Calculated properties

OFR2 gives Zr12AlGaO2 (R-3) (+1% biaxial strain in the (0001) plane) an electronic DOS in a window of about ±0.4 eV centered on the Fermi energy of 0.880 states/eV per atom.
evGW0@r2SCAN predicts that SnPt2S3Se3 (#156) has a calculated min. direct gap of 1.719 eV.
HSE06 hybrid DFT predicts that Ir2BC3 (Fmm2) has an electronic DOS in a window of about ±0.4 eV centered on the Fermi energy of 0.107 states/eV per atom, a polycrystalline shear modulus in the Voigt-Reuss-Hill approximation of 244.8 GPa, a Hill Young's modulus E_H of 594.7 GPa, a polycrystalline Poisson's ratio ν (Hill average) of 0.214, a polycrystalline P-wave velocity of 7.057 km/s and a polycrystalline shear wave velocity of 4.255 km/s.
HSE06+D3 gives mercury selenide (#62) a calculated min. direct gap of 2.330 eV and an orientationally averaged effective hole mass (harmonic average) of 0.650 m0. As measured, HgSe (F-43m) has a band gap of 0.0 eV (zero-gap material). As measured, HgSe (zinc blende, F-43m) has a hole mass of 0.78 m_e (single value).
HSE06 hybrid DFT predicts that silver aluminum sulfide (#33) (uniaxial [001] strain of +1.5%) has a calculated E_g of 3.25 eV. When AgAlS2 (I-42d) is measured, the band gap is 3.19 eV (the energy of the direct band-edge exciton, at 300 K, by thermoreflectance spectroscopy, on a single crystal).
GGA-PBEsol predicts that InNiF6 (#148) (without spin polarization) has a lattice parameter along the a axis of 5.094 angstrom, a lattice constant c of 13.62 angstrom, a mass per unit volume of 4.678 g/cc and a mean nearest-neighbour (NN) spacing of 1.887 angstrom.
HSE06 hybrid DFT gives AlB4NP4 (#160) (at 20 GPa) an electronic DOS in a window of about ±0.2 eV centered on the Fermi energy of 0.148 states/eV per atom.
HSE06+D3 predicts that carbon disulfide (#136) (at 2 GPa) has a calculated E_g of 3.37 eV.
PET-OMAD-S (machine-learned potential) gives Ga5P2As2Sb (#160) an average volume per atom of 22.7 Å3/atom.
GGA-PBEsol predicts that Zr3PtNiCuAl3 (#174) has a c33 of 183.5 GPa, a c44 of 98.72 GPa, a polycrystalline Poisson's ratio ν (Hill average) of 0.309, a polycrystalline P-wave velocity of 5.585 km/s, a polycrystalline shear wave velocity of 2.939 km/s and a Debye temperature Θ_D from the average sound velocity of 385.1 K.
PET-OMAD-S (machine-learned potential) predicts that a 2D sheet of Ge2SeTe (-0.75% equibiaxial in-plane strain) has a softest optical mode frequency at q = 0 (negative if unstable) of 63.45 cm^-1.
r2SCAN+D3(BJ)+SOC gives TaNbSe (#99) (P4mm chemical order, 27% hetero-pairs) an electronic DOS in a window of about ±0.4 eV centered on the Fermi energy of 0.536 states/eV per atom.
GGA-PBEsol gives Zr3IrCoNiAl3 (#174) a ΔE_f of -0.74 eV per atom.
HSE06 hybrid DFT predicts that Ba4TiRuO8 (#65) (uniaxial [010] strain of -0.5%) has a net magnetization of 0.14 μ_B/atom.
PET-MAD-S 1.6 (machine-learned potential) predicts that BaVAsO6 (#149) has an average volume per atom of 13.7 Å3/atom.
GGA-PBEsol gives SnSi6C3Ge4 (#160) a calculated E_g of 0.00 eV.
OFR2 predicts that WPt7 (#225) (remark: doubtful) has an electronic DOS in a window of about ±0.2 eV centered on the Fermi energy of 1.321 states/eV per atom.
r2SCAN meta-GGA gives RhPdAs (#129) (+1.6% strain along the [100] axis, no transverse cell relaxation) an electronic DOS in a window of about ±0.2 eV centered on the Fermi energy of 0.147 states/eV per atom, an E(ε) − E(0) of 2.635 meV per atom and a stress along the uniaxial loading direction (positive for tension) of 3.332 GPa.
GGA-PBEsol gives Sr3Fe2PbO9 (#164) an electronic DOS in a window of about ±0.4 eV centered on the Fermi energy of 0.318 states/eV per atom, a spin polarization P close to the Fermi level of -38.83 % and a largest on-site spin moment of 2.625 μ_B.
GGA-PBEsol gives BaSiP2O8 (#12) a ΔE_f of -2.73 eV per atom.
PBEsol+DMFT predicts that MoRh8 (#139) ((001) in-plane biaxial strain of -2%) has a highest long-lived on-site d-electron moment in the paramagnetic (PM) phase of 0.095 μ_B, a maximum short-time (τ = 0) d-shell moment of 1.775 μ_B and a quasiparticle mass renormalisation of 1.192.
r2SCAN meta-GGA gives Ba4NiAsO8 (Cmmm) an average volume per atom of 14.8 Å3/atom.
r2SCAN meta-GGA gives TiCoPtZn (#216) (remark: not the ground state) a mass per unit volume of 11.09 g/cc, a mean nearest-neighbour (NN) spacing of 2.614 angstrom, a lattice parameter along the a axis of 6.037 angstrom and a mean distance d_avg of the 8 nearest atoms from the Pt site of 2.614 angstrom.
DFT-LDA gives Cs2HgF6 (Fm-3m) an average volume per atom of 18.4 Å3/atom.
r2SCAN-L gives Ti3Al (P63/mmc) an average volume per atom of 16.5 Å3/atom. In the lab, Ti3Al (P63/mmc) shows a volume of 16.72 Å³/atom (300 K, diffraction).
r2SCAN meta-GGA predicts that Ba2ZnS3 (#62) has a CBM effective mass of 0.57 m0.
PET-MAD-S 1.6 (machine-learned potential) predicts that Y3PbC (#221) ((110) in-plane biaxial strain of +1.6%) has an average volume per atom of 24.3 Å3/atom.
TM predicts that V5Au7 (#12) (remark: doubtful) has an electronic DOS in a window of about ±0.4 eV centered on the Fermi energy of 0.985 states/eV per atom, a spin polarization P close to the Fermi level of 12.05 % and a largest on-site spin moment of 1.778 μ_B.
GGA-PBEsol predicts that Pt3Au (#65) has a ΔE_f of 0.04 eV per atom.
HSE06+BSE gives MgGa2HfO6 (#146) a median optical transition energy of 9.394 eV.
r2SCAN meta-GGA predicts that SrCu (Pm-3m) has a mass per unit volume of 4.764 g/cc, a mean nearest-neighbour (NN) spacing of 3.247 angstrom, a lattice parameter along the a axis of 3.749 angstrom and a shortest Cu–X distance (X any atom) of 3.247 angstrom.
MN12-SX gives CaGa2GeO6 (#148) a calculated E_g of 5.26 eV.